Calculations on CrO(PO4) (P4/n) with r²SCAN+rVV10, with HSE06's ε∞ yield a static ε_r of 7.9.
With r²SCAN, with HSE06's ε∞, we obtain for double perovskite RuGdSr2O6 a static ε_r of 23.0.
Calculations on HfGe2O6 (C2/c) with DFT-HSE06 yield a static ε_r of 7.8.
Calculations on monoclinic ZnCu2SiSe2S2 (C2, no. 5) with DFT-r2SCAN yield a static ε_r of 9.8.
With DFT-r2SCAN, we obtain for wurtzite-derived Mg2SbN3 a static ε_r of 8.9.
With DFT-HSE06, we obtain for monoclinic HfO2 (P2_1/c, no. 14) a static ε_r of 16.9. Experimentally, it has a static permittivity of 17 (monoclinic).
Calculations on chalcopyrite AlCuS2 with r²SCANh yield a static ε_r of 7.5. In the lab, it shows a static permittivity of 7.
With DFT-r2SCAN, we obtain for trigonal Ta2Ca4O9 (P-3c1, no. 165) a static ε_r of 12.5. In experiments on Ta2Ca4O9 (phase not stated), the static permittivity is 22 (ceramic, microwave frequency).
Calculations on monoclinic Nb2SrO6 with r²SCANh yield a static ε_r of 30.1. In the lab, it shows a static permittivity of 20.1 (ceramic, at microwave frequency).
With r²SCANh, we obtain for wulfenite (MoPbO4) a static ε_r of 29.8. When it is measured, the static permittivity is 40.6 (tetragonal, along c).
With HSE06+D3, we obtain for cubic ordered In0.75Al1.25O3 (Ia-3d, no. 230) a static ε_r of 12.1.
Calculations on monoclinic Bi2Te4O11 (C2/c, no. 15) with DFT-HSE06 yield a static ε_r of 29.5.